DFT results

V3Ge2Sn [Imm2] by HSE06 (remark: doubtful) -> theoretical E_g 0.00 eV
K2NaLiSSe [Pmm2], under biaxial strain of +1% in the (100) plane, other dimensions fixed by r2SCAN -> theoretical E_g 3.04 eV
Co4AlInGaGe [Pmm2] by PBEsol+SOC -> theoretical E_g 0.00 eV
CrAu5 [Cmmm], -0.75% biaxial strain in the (001) plane by LDA -> theoretical E_g 0.00 eV
SnTiO3 [P2_1/m], +2.4% (010) biaxial strain by HSE06 -> theoretical E_g 3.20 eV; vs observed: unstrained SnTiO3 (R-3): band gap = 1.82 eV (powder, diffuse reflectance)
Hf3VCN2 [I4mm] by HSE06 -> theoretical E_g 0.00 eV
W3Mo5 [Im-3m], constrained to the Nb3Mo5 lattice by revTPSS -> theoretical E_g 0.00 eV
Cu4Si [I4/m], [001] axis strained uniaxially by +1.5% by HISS -> theoretical E_g 0.00 eV
Rb2Ag2TiSe4 [C222] by HISS -> theoretical E_g 2.38 eV
Hf2CuIn [P4/mmm] by HISS -> theoretical E_g 0.00 eV
LaNiAl4Ge2 [R-3m], -2% (0001) biaxial strain by HISS+SOC -> theoretical E_g 0.00 eV
MgGaN [P4/nmm] by r2SCAN -> theoretical E_g 0.00 eV
CdSn3Te4 [P4/mmm] by WC -> theoretical E_g 0.00 eV; vs observed: CdSn3Te4 (rock salt, Fm-3m): optical gap = 0.8 eV (film, direct, optical transmittance)
TiAuGa [F-43m] by GW (G0W0 from r2SCAN) -> theoretical E_g 0.79 eV
Ti2Zn [P-62m], constrained to the Ti2Al lattice by HSE06 -> theoretical E_g 0.00 eV
AgCdGaSe3 [Cm], on the lattice of AgCdInSe3 by LDA -> theoretical E_g 0.00 eV